{"formula": "In3GaO6 (indium gallium oxide)", "sg": "R3", "xc": "r²SCAN", "bulk modulus K [GPa]": 186}
{"formula": "LiNd6O4(BO3)3F2", "sg": "C2/c", "xc": "r²SCAN", "bulk modulus K [GPa]": 129}
{"formula": "Na6FeO4 (sodium iron oxide)", "sg": "Cmc2_1", "xc": "r2SCAN+U", "atomic volume [Å3/atom]": 13.2}
{"formula": "CdAlSbTe", "sg": "R3m", "case": "temperature: 600, bands: hse06, carriers: electrons, doping: 19", "xc": "strained cells' stresses (r2SCAN+rVV10)", "longitudinal (P-wave) modulus fed into AMSET [GPa]": 79}
{"formula": "chalcopyrite CdSiAs2", "measured": "band gap = 1.6 eV (chalcopyrite, 298 K), band gap = 1.55 eV (chalcopyrite)", "xc": "QSGW with the vertex", "vertex-corrected QSGW band gap [eV]": 1.56, "lowest direct QP bandgap (QSGW incl. vertex correction) [eV]": 1.56}
{"formula": "K2NdP5O15", "sg": "Cc", "xc": "at 0 K, r2SCAN", "largest component of the clamped Pockels tensor [pm/V]": 0.72, "maximum clamped n³r/ε (ε along the applied field) [pm/V]": 0.40, "clamped (n³r)_max [pm/V]": 2.91}
{"formula": "La2CoMnO6 (lanthanum cobalt manganese oxide)", "sg": "C2/m", "measured": "La2CoMnO6 (P21/c): saturation moment per atom = 0.568 μB (powder, 5 K, vibrating-sample magnetometry at 5 T)", "xc": "r²SCAN", "net magnetic moment μ [μB/atom]": 0.60}
{"formula": "CdGe2As2", "sg": "R-3m", "xc": "r2SCAN+rVV10", "density [g/cm³]": 6.53, "E_compound − E_competing phases [meV/atom]": 127, "cohesion energy [eV atom⁻¹]": 3.09, "density of states at the Fermi energy [per eV per atom]": 0.24}
{"formula": "Ba5Cr5O14 (barium chromium oxide)", "sg": "P-3m1", "xc": "r²SCAN", "atomic volume [Å3/atom]": 14.2}
{"formula": "AgHg2AlTe4 (silver mercury aluminum telluride)", "sg": "I-42m", "xc": "phonons at Γ and the response to a field (r2SCAN+rVV10)", "static dielectric constant εs (AMSET input)": 17.2, "effective polar-mode energy Epo [meV]": 10}
{"formula": "Li4Sc2O5 (lithium scandium oxide)", "sg": "Cmmm", "xc": "r²SCAN", "ΔEf [eV atom⁻¹]": -2.88}
{"formula": "Ca2V3O8 (calcium vanadium oxide)", "sg": "C2/m", "xc": "r²SCAN", "bulk modulus K [GPa]": 129}
{"formula": "BaLaNb2O6", "sg": "Cmmm", "xc": "r²SCAN", "remark": "the magnetic order is undecided", "net magnetic moment μ [μB/atom]": 0.00}
{"formula": "wurtz-stannite Cu2ZnSiS4", "measured": "smallest direct gap = 3.39 eV (wurtz-stannite, single crystal, E perpendicular to c, extrapolated to 0 K, piezoreflectance), density = 3.94 g/cm³ (orthorhombic)", "xc": "HSE", "calculated minimum direct energy gap [eV]": 2.64, "density [g/cm³]": 3.95, "E_compound − E_competing phases [meV/atom]": -24}
{"formula": "Sc4As3Se", "sg": "Cmmm", "xc": "r2SCAN, harmonic", "lowest optical phonon frequency ω_opt(Γ) in r2SCAN (< 0 if imaginary) [1/cm]": 109, "r2SCAN maximum zone-center phonon frequency without the nonanalytic correction [1/cm]": 274, "lowest r2SCAN phonon frequency at zone-boundary points q = G/2 (negative if imaginary) [1/cm]": 79, "largest imaginary phonon frequency (r2SCAN, given as negative, 0 if none) [1/cm]": 0, "highest frequency in the r²SCAN phonon dispersion [1/cm]": 274, "r²SCAN mean phonon frequency [1/cm]": 183}
{"formula": "intermetallic Co3Sn4", "sg": "C2/m", "xc": "r²SCAN", "ΔEf [eV atom⁻¹]": 0.07}